First-principles data

Q: What does PBE give for TiOs (Pm-3m) (on the lattice of HfOs) (remark: doubtful)?
A: The mean carrier speed at the Fermi energy is 4.809 10⁵ m/s.

Task: estimate the rVV10 result for monoclinic SnPbGe$_{2}$Se$_{4}$ (#6) (+1.5% biaxial strain in the (001) plane).
Answer: unit cell dimension a 4.591 Å, length of lattice vector b 4.211 Å, lattice parameter c 11.57 Å, mass per unit volume 5.841 g/cm^3, average nearest-neighbour interatomic distance 2.728 Å and minimum distance from Se to its nearest neighbors 2.581 Å

Q: What does PW91 give for cubic perovskite BaRuO3 (Pm-3m) (on the lattice of SrRuO3)?
A: The magnetization M is 0.29 μB/atom.
Experimentally, unstrained BaRuO3 (3C cubic perovskite, Pm-3m) has a saturation moment per atom of 0.16 μB.

Q: What does MACE-MPA-0 (machine-learned potential) give for monoclinic Ti$_{2}$NbVN$_{4}$ (#12)?
A: The lowest zone-centre optic mode frequency (negative when imaginary) is 34.10 cm-1.

Task: estimate the GFN1-xTB (tight binding) result for Mo3NbS8 (Pmm2).
Answer: D(E) averaged from about 0.4 eV below to about 0.4 eV above E$_{F}$ 0.309 states/eV per atom

Task: estimate the r²SCAN result for 8H-ZnS (P63mc).
Answer: volume per atom 19.6 A^3/atom
In the lab, it shows a volume of 19.71 Å³/atom (8-layer polytype, diffraction).

Q: What does PBE give for orthorhombic ZrNbTi$_{2}$O$_{8}$ (#21) (remark: doubtful: the average over energy may be far from the value at the Fermi level itself, and can even change the other way)?
A: The D(E) averaged from about 0.4 eV below to about 0.4 eV above E$_{F}$ is 0.351 states/eV per atom.

Task: estimate the r²SCAN result for cubic LiPdGa$_{2}$ (#225) (at 10 GPa).
Answer: lowest zone-centre optic mode frequency (negative when imaginary) 174.9 cm-1